DFT results

Co₃Al (Fm3̄m); PBEsol; volume 11 Å³ per atom
NaLiSn₂Br₆ (R3); HSE06; lowest optical phonon at the zone centre (negative if imaginary) 35.34 cm⁻¹
HfZr₂Al (P4/mmm); PBEsol (remark: without LO-TO splitting); highest zone-center phonon 253 cm⁻¹
CdI2-type SiS2 (P-3m1), +0.5% uniaxial strain along [11-20]; optB88-vdW; lowest optical phonon at the zone centre (negative if imaginary) 224.4 cm⁻¹
CaS2 (I4/mcm); r2SCAN (remark: without LO-TO splitting); highest zone-center phonon 492 cm⁻¹
CdTe₅ (P2/m), at the lattice parameters of MnTe₅; PBEsol; mean distance to the nearest neighbour 2.970 Å; mean distance from the Cd site to its 6 nearest neighbours 2.965 Å
ScAuOSe (Cmme); PBEsol (remark: without LO-TO splitting); highest zone-center phonon 504 cm⁻¹
GaAl4P2As3 (I-4m2), +1.5% uniaxial strain along [110]; rev-vdW-DF2; energy relative to the unstrained cell 1.214 meV/atom; uniaxial stress, positive in tension 1.197 GPa
Hf₃Al₄B₂ (R32); HISS; volume 15 Å³ per atom
In₂Al₃As₂Sb₃ (Imm2), at the lattice parameters of In₂Ga₃As₂Sb₃; r2SCAN (remark: without LO-TO splitting); highest zone-center phonon 345 cm⁻¹
WCuAl4 (P4/mmm); HSE06; density of states within about 0.2 eV of the Fermi level 0.331 states/eV per atom
AuCrS2 (R-3m), +2% biaxial strain in the (10-10) plane; mBEEF; largest spin moment on one atom 3.082 μB
In₂Al₄N₅P (P3m1); BEEF-vdW; volume 14 Å³ per atom
Ru₅Ge (P3̄m1); HSE06 (remark: doubtful: the cell is unstable against strain in DFT); elastic constant C11 365.0 GPa; elastic constant C12 415.6 GPa; elastic constant C13 150.8 GPa; elastic constant C33 514.3 GPa; elastic constant C44 16.74 GPa
Ni₂Al (Cmc2₁), 5 GPa; r2SCAN; lowest optical phonon at the zone centre (negative if imaginary) 80.99 cm⁻¹
CsRbCa₂AsSb (P4mm); LDA (remark: without LO-TO splitting); highest zone-center phonon 218 cm⁻¹
Cd₄BeS₄Se (R3m); HSE06; calculated smallest direct gap 1.882 eV
zinc-blende ZnSe (F-43m); r2SCAN; volume 23 Å³ per atom; vs experiment: volume = 22.76 Å³/atom (diffraction)
MoCdInF₆ (P312); r²SCAN+rVV10 (remark: doubtful: it relaxed to a cell whose proportions differ from the given one's by over 8%); hole mass (harmonic mean over directions) 2.223 m_e; largest spin moment on one atom 1.984 μB
KInS₂ (R3m); LDA; volume 23 Å³ per atom; vs experiment: KInS2 (C2/c): volume = 27.91 Å³/atom (diffraction)
MgYAuGa (F-43m), -1% uniaxial strain along [110]; MACE-MPA-0 (machine-learned potential); energy relative to the unstrained cell 0.507 meV/atom; uniaxial stress, positive in tension -0.780 GPa
Gd₃GaO (P4̄m2); r2SCAN; volume 21 Å³ per atom
ZnInAlTe₄ (I4̄); HLE17; calculated band gap 1.6 eV
AlN (aluminum nitride) (F4̄3m); LDA; calculated band gap 3.2 eV; vs experiment: band gap = 5.4 eV (zincblende, 298 K)
Al₄N₂PSb (Pm), under uniaxial strain of +1.5% in the [001] direction; LDA; calculated band gap 0.0 eV
CaIrMnSi2 (I-4m2); PBEsol (remark: without LO-TO splitting); highest zone-center phonon 387 cm⁻¹
Sc₂S (P4/nmm); PBEsol (remark: without LO-TO splitting); highest zone-center phonon 370 cm⁻¹
Pd₂NiSn (Fm3̄m); LDA; formation energy -0.3 eV per atom
Ba2ZrHfO6 (P4/mmm); HSE06; volume 15 Å³ per atom
TiMo2Al (Ama2); PBEsol (remark: without LO-TO splitting); highest zone-center phonon 346 cm⁻¹
In₃VSe₄ (I4̄3m); PBEsol (remark: without LO-TO splitting); highest zone-center phonon 373 cm⁻¹
ZrTiPt2Si2 (P-4m2), -4.5% biaxial strain in the (001) plane, other dimensions held; LDA; energy relative to the unstrained cell 98.98 meV/atom; mean in-plane stress, positive in tension -22.18 GPa